DFT results

Compound	Symmetry	System	Method	Remark	Calculated band gap [eV]	measured
orthorhombic Ti3GeO8	C222	-	DFT (PBEsol)	-	2.38	-
orthorhombic In4GaBP6	C222	on the lattice of In4GaBAs6	hybrid DFT (HSE06)	-	0.80	-
Au2ZnSiO4	I-4	-	hybrid DFT (HSE06)	doubtful	0.48	-
orthorhombic ordered Sr0.75Ca0.25S	Cmmm	-	sX-LDA	-	2.92	-
Rb2HfCl4Br2	I4/m	-	r2SCAN+D3(BJ)-ATM	-	4.10	-
tetragonal Pt3In	I4/mmm	-	SOGGA	-	0.00	Pt3In (Cu3Au type, Pm-3m): band gap = 0 eV (a metal, no gap)
trigonal Zn2MnI6	P-31m	-	HLE17	-	2.24	-
cubic CaCl2	Fm-3m	-	GW (G₀W₀@r2SCAN)	-	7.52	CaCl2 (Pnnm): band gap = 10.5 eV (single crystal, XPS and quantum yield)
Sc6Tl2InS3	C2/m	-	hybrid DFT (HSE06)	-	0.00	-
rhombohedral Sr3Sc4O9	R3	-	DFT (PBEsol)	-	3.64	-
monoclinic ordered Cd2Sn0.5Ge0.5O4	C2/m	+1% biaxial strain in the (010) plane	DFT (r2SCAN)	-	0.80	-
KBr	Cmcm	-	DFT (r2SCAN)	-	4.76	KBr (rock salt, Fm-3m): band gap = 7.4 eV (mostly low-temperature values)
tetragonal CuGaCl4	I-4	+2% biaxial strain in the (001) plane, other dimensions held	DD-r2SCANH	-	5.69	-
cubic CdSe	F-43m	+3% uniaxial strain along [111], other dimensions held	DFT (r2SCAN)	-	0.90	unstrained CdSe (zincblende, F-43m): band gap = 1.7 eV (300 K)
hexagonal Ca2SrBr6	P-62m	-	hybrid DFT (HSE06)	-	5.03	-
AlB2-type TiB2	P6/mmm	-	HISS	-	0.00	band gap = 0 eV (a metal, no gap)
rhombohedral CsInS2	R-3m	-	hybrid DFT (HSE06)	-	3.00	-
orthorhombic La2NiPd3As4	C222	-	HISS+SOC	-	0.00	-
cubic AuAgSn	F-43m	-	hybrid DFT (HSE06)	-	0.00	-
α-V2O5	Pmmn	+3% uniaxial strain along [010]	evGW0@r2SCAN	-	3.95	unstrained V2O5 (Pmmn): optical gap = 2.31 eV (powder, diffuse reflectance)
Ti3C2Ge MAX phase	-	-	mBEEF	-	0.00	band gap = 0 eV (MAX phase, a metal, no gap)
tetragonal Ti3In	I4/mmm	+2% uniaxial strain along [001]	v2-sregTM	-	0.00	-
CaGeO3 perovskite	Pnma	-	evGW0@PBEsol	-	4.38	-
tetragonal CaZrV2O8	I-4m2	-	hybrid DFT (HSE06)	-	3.99	-
tetragonal AlB2N3	I-4m2	-	TASK	-	4.41	-
orthorhombic FeTaO4	F222	-	r2SCAN+rVV10	-	2.06	-
orthorhombic SO2Cl2	Fdd2	at 2 GPa	optB88-vdW	-	3.51	-
Ni2B	I4/mcm	+1.2% uniaxial strain along [001]	HISS	-	0.00	unstrained Ni2B (I4/mcm): band gap = 0 eV (metallic, no gap)
tetragonal TiV2Mn3	P4/mmm	on the lattice of TiNb2Mn3	DFT (r2SCAN)	doubtful	0.00	-
InAlP2	P-4m2	-	r2SCAN+D3(BJ)	-	1.75	Al0.5In0.5P (alloy, F-43m): smallest direct gap = 2.61 eV (film, 6e+17 carriers per cm³, p-type cladding layer in laser structure, photoreflectance)
Li2ZnGeS4	I-42m	-	hybrid DFT (HSE06)	-	3.41	Li2ZnGeS4 (α, orthorhombic): band gap = 4.07 eV
trigonal TaWMo2S8	P3m1	+1.5% biaxial strain in the (0001) plane, other dimensions held	HSE06+D3(BJ)	-	0.00	-